DFT results

crystal & symmetry & system & method & remark & result & measured \\
\hline
SrCuZnAs2 & F222 & F222 order & PBEsol & - & E$_f$ -0.54 eV/atom & - \\
Cs$_2$SiH$_6$ & Fm$\bar{3}$m, cubic & uniaxial [001] strain of +1% & GAM & - & atomic volume 18.4 A^3/atom & - \\
ZrSn$_3$SSe$_7$ & P3m1, trigonal & - & SevenNet-l3i5+D3(BJ) (machine-learned potential) & - & atomic volume 25.4 A^3/atom & - \\
Cs$_2$NbO$_3$F & I4mm, tetragonal & keeping the Rb$_2$NbO$_3$F lattice & DSH & - & calculated direct gap E$_g$,dir 5.289 eV & - \\
ordered Mg$_2$TeI$_{1.5}$Br$_{0.5}$ & Cm, monoclinic & - & HSE06+D3(BJ) & - & E$_f$ -1.36 eV/atom & - \\
RbMgCrCl$_6$ & P312, trigonal & keeping the RbMgCrBr$_6$ lattice & HLE16 & doubtful & conduction-band effective mass 8.42 m0 & - \\
Nb2V2PdIn & Cmm2 & -2.4% uniaxial strain along [010] & r2SCAN & - & density of states within about 0.4 eV of the Fermi energy 0.756 states/eV per atom; elastic strain energy 6.692 meV per atom; tension-positive uniaxial stress -5.171 GPa & - \\
AgSnBi & Fddd & - & SG4 & doubtful: it includes the strain energy of another functional's geometry & E$_f$ -0.03 eV/atom & - \\
YRu$_3$AlSn & P6$_3$/mmc, hexagonal & +3.6% biaxial strain parallel to (0001) & HSE06 & - & calculated bandgap energy 0.00 eV & - \\
K$_2$NaSnOF$_5$ & I4mm, tetragonal & - & PBEsol & - & harmonic average of the effective mass of holes over crystal directions 2.736 m0 & - \\
GeBr2 & P-3m1 & - & BEEF-vdW & - & C33 16.50 GPa; C44 3.54 GPa; Poisson's ratio (Voigt–Reuss–Hill average) 0.285 & - \\
MgSc$_2$Rh & P4/mmm, tetragonal & keeping the MgSc$_2$Co lattice & PET-OMat-S (machine-learned potential) & - & C44 53.21 GPa; Poisson's ratio (Voigt–Reuss–Hill average) 0.327; v$_L$ (polycrystal) 4.079 km s⁻¹; transverse wave speed c$_T$ in a polycrystalline solid 2.068 km s⁻¹; Debye temperature from elastic constants 255.9 K & - \\
CaSn$_2$S$_3$ & P$\bar{3}$m1, trigonal & - & r2SCAN & - & bulk modulus 60 GPa & - \\
LiAgSO4 & I-4 & - & HSE06 & - & calculated bandgap energy 4.58 eV & - \\
bcc Tl & - & - & LDA & - & C44 13.47 GPa; Poisson's ratio (Voigt–Reuss–Hill average) 0.417 & C44 = 12 GPa (at 523 K, by inelastic neutron scattering); Tl (α-Tl, hcp, P63/mmc): Poisson's ratio = 0.45 \\
CuMn$_2$InTe$_4$ & I$\bar{4}$2m, tetragonal & - & SevenNet-0 (machine-learned potential) & without LO-TO splitting & highest phonon wavenumber at q = 0 (without LO–TO splitting) 170 cm^-1 & - \\
BaCeCo$_2$O$_6$ & P4/mmm, tetragonal & at 4 GPa & PBEsol & - & atomic volume 10.6 A^3/atom & - \\
ordered Sn$_{0.5}$Ge$_{0.5}$Si$_2$N$_4$ & I$\bar{4}$, tetragonal & - & PBEsol & - & Debye temperature from elastic constants 730.6 K; harmonic average of the effective mass of holes over crystal directions 1.464 m0 & - \\
Pb$_3$SeTe$_2$ & P$\bar{3}$m1, trigonal & - & PBEsol & - & atomic volume 31.7 A^3/atom & - \\
MgCd$_3$Zn$_2$O$_6$ & Cm, monoclinic & - & HSE06 & - & calculated bandgap energy 1.81 eV & - \\
VCo & Pm$\bar{3}$m, cubic & uniaxial [111] strain of +3% & PBEsol & - & net magnetic moment μ 0.93 μB per atom & - \\
Sc$_3$FeN & Pm$\bar{3}$m, cubic & - & r2SCAN & - & C44 75.55 GPa; largest local spin magnetic moment μ$_{spin}$ 2.788 Bohr magnetons; Poisson's ratio (Voigt–Reuss–Hill average) 0.234; v$_L$ (polycrystal) 7.122 km s⁻¹; transverse wave speed c$_T$ in a polycrystalline solid 4.199 km s⁻¹; Debye temperature from elastic constants 540.2 K & - \\
TlCdCrF6 & P312 & - & sX-LDA & - & calculated bandgap energy 4.85 eV & - \\
TlIBr6 & R-3m & - & SevenNet-l3i5 (machine-learned potential) & - & E$_f$ -0.22 eV/atom & - \\
Ca$_2$PtAu & Amm2, orthorhombic & uniaxial [100] strain of +1.2% & r2SCAN & without LO-TO splitting & highest phonon wavenumber at q = 0 (without LO–TO splitting) 208 cm^-1 & - \\
anticotunnite Li$_2$O & - & under biaxial strain of +3% in the (100) plane, other dimensions fixed & AM05 & - & harmonic average of the effective mass of holes over crystal directions 1.536 m0 & - \\
CuInSnTe4 & I-4 & - & MACE-MPA-0 (machine-learned potential) & - & polycrystalline shear modulus in the Voigt-Reuss-Hill approximation 13.22 GPa; Hill-averaged Young's modulus 33.81 GPa; C11 34.70 GPa; C12 21.04 GPa; C13 20.16 GPa; C33 37.49 GPa & - \\
CdZn$_6$Te$_7$ & R3m, rhombohedral & - & Stillinger-Weber (force field) & - & bulk modulus 50 GPa & - \\
Ti5NbIr6 & Immm & - & BLYP & - & E$_f$ -0.92 eV/atom & - \\
ordered Hg$_{0.5}$Zn$_{0.5}$S$_{0.5}$Te$_{0.5}$ & R3m, rhombohedral & - & SevenNet-0 (machine-learned potential) & without LO-TO splitting & highest phonon wavenumber at q = 0 (without LO–TO splitting) 241 cm^-1 & - \\
Ba$_2$IrO$_4$ & I4/mmm, tetragonal & under biaxial strain of +2% in the (001) plane, other dimensions fixed & MS-B86bl & - & density of states within about 0.2 eV of the Fermi energy 0.603 states/eV per atom; elastic strain energy 10.47 meV per atom; avg. in-plane stress (+ = tension) 5.229 GPa & - \\
Rb$_2$CaSe$_2$O$_8$ & R$\bar{3}$m, rhombohedral & - & r2SCAN & - & C33 87.15 GPa; C44 21.93 GPa; Poisson's ratio (Voigt–Reuss–Hill average) 0.291; v$_L$ (polycrystal) 4.322 km s⁻¹; transverse wave speed c$_T$ in a polycrystalline solid 2.345 km s⁻¹; Debye temperature from elastic constants 311.5 K & - \\